ScPt2Be3 (P6/mmm) / r²SCAN / volume: 13.3 Å³ per atom
FeTlF4 (C2/c) / r²SCAN+U / volume: 15.1 Å³ per atom
MnLu2K2O5 (P3m1) / r²SCAN / volume: 14.7 Å³ per atom
Ga2Be5Os13 (P-6m2), spin polarization neglected / r²SCAN / volume: 12.8 Å³ per atom
V2Ni5O10F2 (P-1) / r²SCAN+rVV10 / volume: 10.6 Å³ per atom
Ta2PbS3 (P-6m2) / r²SCAN+rVV10 / volume: 19.5 Å³ per atom
Ti3Li4O8 (C2/m) / r²SCANh / volume: 9.4 Å³ per atom
Re2LiO6 (Immm) / r²SCAN / volume: 11.3 Å³ per atom
Al2GaInP4 (I-42m) / r²SCAN+rVV10 / volume: 21.5 Å³ per atom
ReTaY2N6 (R3) / r²SCAN / volume: 12.3 Å³ per atom
C3O3N3Cl3 (C2/c) / HSE06+D3 / volume: 16.1 Å³ per atom
CrMn (Pm-3m) / GGA-PBE / volume: 11.2 Å³ per atom
GaIn3S4 (Cm) / r²SCAN / volume: 26.2 Å³ per atom
Mg2BaO3 (Immm) / r²SCAN / volume: 13.2 Å³ per atom
NbLuRa2O6 (R-3m) / r²SCAN / volume: 15.3 Å³ per atom
CuLiTe (P63mc) / r²SCAN+rVV10 / volume: 18.5 Å³ per atom
Sc2NiC2 (Cmcm) / r²SCAN / volume: 12.2 Å³ per atom
Ca4LiB3N6 (Im-3m) / r²SCAN+rVV10 / volume: 12.6 Å³ per atom; vs lab value: volume 12.86 Å³/atom (diffraction)
VLiCs2S4 (Fddd) / r²SCAN+rVV10 / volume: 30.0 Å³ per atom; vs lab value: volume 29.98 Å³/atom (diffraction)
HgIBr (Pnma) / r²SCAN+D4 / volume: 36.5 Å³ per atom
Rb3TaS4 (Pnma) / r²SCAN+rVV10 / volume: 31.5 Å³ per atom
α-GaAsO4 / GGA-PBE / volume: 14.6 Å³ per atom; vs lab value: volume 13.61 Å³/atom (173 K, diffraction)
SnCuAc (P63/mmc) / r²SCAN / volume: 27.4 Å³ per atom
OsTiSrKO6 (F-43m) / r²SCAN / volume: 11.9 Å³ per atom
Te5O4F22 (I4/mmm) / r²SCAN+rVV10 / volume: 19.3 Å³ per atom; vs lab value: Te5O4F22 (I41/a): volume 15.81 Å³/atom (diffraction)
Zr3Te4I4 (P3m1) / r²SCAN+D4 / volume: 35.8 Å³ per atom
SnHgK2Te4 (I-42m) / HSEsol / volume: 33.5 Å³ per atom
AsSeS (I212121) / r²SCAN / volume: 30.5 Å³ per atom
Cr2NiSi6 (C222) / GGA-PBE / volume: 12.2 Å³ per atom
BiLuSe3 (R3m) / r²SCAN+rVV10 / volume: 27.7 Å³ per atom
V(OH)3 (Cc) / r²SCAN+U+rVV10 / volume: 7.4 Å³ per atom
NiCsBr3 (P63/mmc) / r²SCAN+U+rVV10 / volume: 29.9 Å³ per atom; vs lab value: volume 29.66 Å³/atom (100 K, diffraction)